First-principles data

At the DD-r²SCANH level, SbOF [R-3m] shows a calculated min. direct gap of 5.621 eV. According to SCAN+rVV10, RbKAu2SeS [Amm2] (+1% biaxial strain in the (001) plane) has an atomic volume of 29.6 Å³ per atom. At the DFT-PBEsol level, Ni6BSn2 [Fm-3m] shows a bulk modulus K of 189 GPa. According to MACE-MPA-0+D3(BJ) (machine-learned potential), Cd2BeO3 [Imm2] has a modulus of rigidity (Hill average) of 38.37 GPa, an isotropic Young's modulus in the Voigt–Reuss–Hill (VRH) scheme of 104.3 GPa, a Poisson's ratio (Hill) of 0.359, a longitudinal acoustic velocity (polycrystalline average) of 5.291 km s⁻¹, a vt (polycrystal) of 2.479 km s⁻¹ and an elastic-constant Debye temperature TD of 358.1 K. According to LAK, HgPbK2Cl6 [R3] has a formation energy from the elements of -1.61 eV atom⁻¹. According to DFT-PBEsol, Ti2MoPd [P4/mmm] has a bulk modulus K of 180 GPa. According to DFT (r2SCAN), CuCeOSe [P4/nmm] has a formation energy from the elements of -2.14 eV atom⁻¹. According to DFT-PBEsol, L12 PdNi3 [Pm-3m] has a minimum optical phonon frequency ω_min at the Γ point (imaginary modes negative) of 171.6 1/cm. According to DFT (r2SCAN), ZrTi2Sr3O9 [P-3m1] (-2.4% biaxial strain in the (0001) plane) has a mean clamped-ion dielectric constant of 5.042, a zero-frequency electronic refractive index (directional average) of 2.245 and a signed birefringence (nε − nω) of 0.030. According to BEEF-vdW, MnP-type nickel monosilicide [Pnma] (+1.5% biaxial strain in the (001) plane) has a near-Fermi-level density of states (DOS, window half-width ≈ 0.2 eV) of 0.283 states/eV per atom, a strain energy of 4.194 meV/atom and a mean biaxial stress (tension positive) of 3.773 GPa. According to hybrid DFT (HSE06), LuInF4 [C2/c] has a calculated min. direct gap of 3.868 eV. At the DFT-PBEsol level, Au2Nb [P6/mmm] (at 4 GPa) shows an atomic volume of 16.5 Å³ per atom. Measurements on Au2Nb (P6/mmm) at ambient pressure find a volume of 16.89 Å³/atom (diffraction). According to DFT (LDA), AlHf2Si2 [Immm] has a near-Fermi-level density of states (DOS, window half-width ≈ 0.2 eV) of 0.408 states/eV per atom. At the DFT-PBEsol level, PtB (platinum monoboride) [I41/amd] (on the lattice of NiB) shows an electron-phonon resistivity at 300 K of 14.2 μΩ·cm. According to rev-vdW-DF2, IrGe [Pnma] has a near-Fermi-level density of states (DOS, window half-width ≈ 0.4 eV) of 0.547 states/eV per atom. According to r²SCAN+D3(BJ), 3R-molybdenum(IV) selenide (+0.5% uniaxial strain along [1-100]) has a calculated band-gap energy of 0.98 eV. In the lab, MoSe2 (3-layer polytype, R3m) shows an optical gap of 1.51 eV (nanostructure, 2 layers, photoluminescence). At the DFT-PBEsol level, GaZnMg [I4mm] shows a near-Fermi-level density of states (DOS, window half-width ≈ 0.2 eV) of 0.332 states/eV per atom, a mean Fermi velocity ⟨vF⟩ of 12.46 10⁵ m/s, a single-crystal elastic constant C11 of 57.70 GPa, a single-crystal elastic constant C12 of 58.37 GPa, a single-crystal elastic constant C13 of 51.05 GPa and a single-crystal elastic constant C33 of 66.14 GPa. According to BEEF-vdW, BiSbIn2O6 [R3] has a harmonic average of the effective mass of holes over crystal directions of 2.611 mₑ, a modulus of rigidity (Hill average) of 24.67 GPa, an isotropic Young's modulus in the Voigt–Reuss–Hill (VRH) scheme of 63.15 GPa, a maximum phonon frequency at Γ (simulation cell) of 594.0 1/cm, a mixing energy relative to BiInO3 and SbInO3 in the R3c structure of 13.23 meV/atom and a Poisson's ratio (Hill) of 0.280. According to HISS, Hg3BeS4 [I-42m] (+1% biaxial strain in the (001) plane) has an atomic volume of 22.1 Å³ per atom. At the AM05 level, MoZr2HfN4 [Pmmm] shows a near-Fermi-level density of states (DOS, window half-width ≈ 0.2 eV) of 0.379 states/eV per atom. At the r²SCAN+D3(BJ) level, VCu2S4 [P-42m] (+2.4% biaxial strain in the (001) plane) shows a lattice constant a of 5.486 Å, a unit-cell parameter c of 4.819 Å, a calculated density of 3.507 g/cm3, a mean nearest-neighbour (NN) spacing of 2.203 Å, a shortest bond length from V to its first coordination sphere of 2.175 Å and a longest V–neighbour distance in the first coordination sphere of 2.175 Å. At the DFT (LDA) level, ZnPb2Se2Te [P-3m1] shows a calculated band-gap energy of 0.00 eV. According to vdW-DF2, Zr3Mg5 [I4/mmm] has a formation energy from the elements of 0.05 eV atom⁻¹. According to DFT (LDA), InLi2Pt [P4/mmm] (remark: doubtful: it includes the strain energy of another functional's geometry) has a formation energy from the elements of -0.52 eV atom⁻¹. According to DFT (r2SCAN), VNbN2 [P3m1] (on the lattice of NbAlN2) has a basal-plane ρλ of 16.68 10⁻¹⁶ Ω m² and a ρλ along the c-axis of 11.63 10⁻¹⁶ Ω m². According to MACE-MPA-0 (machine-learned potential), CuMgBa2 [R3m] has a formation energy from the elements of -0.01 eV atom⁻¹. At the rMS-RPBEl level, HfSi5C6 [R3] (-3% biaxial strain in the (0001) plane) shows a calculated band-gap energy of 1.61 eV. At the DFT (r2SCAN) level, ordered Ga0.6Al0.4P0.2As0.8 [R3m] (-2.4% uniaxial strain along [11-20]) shows a strain energy of 5.247 meV/atom and a uniaxial stress (tension positive) of -3.182 GPa. At the hybrid DFT (HSE06) level, ThSi2-type yttrium disilicide (+3% biaxial strain in the (110) plane) (remark: without LO-TO splitting) shows a highest-frequency Γ mode without LO–TO splitting of 405 1/cm. According to SevenNet-l3i5 (machine-learned potential), InCaSr2N3 [P4/mmm] has an atomic volume of 19.7 Å³ per atom. According to DFT (r2SCAN), SnNi2La [R-3m] has a calculated band-gap energy of 0.00 eV. At the r²SCAN+D3(BJ)-ATM level, ThCd2S4 [Cmmm] (remark: doubtful) shows a mean clamped-ion dielectric constant of 6.883 and a zero-frequency electronic refractive index (directional average) of 2.624.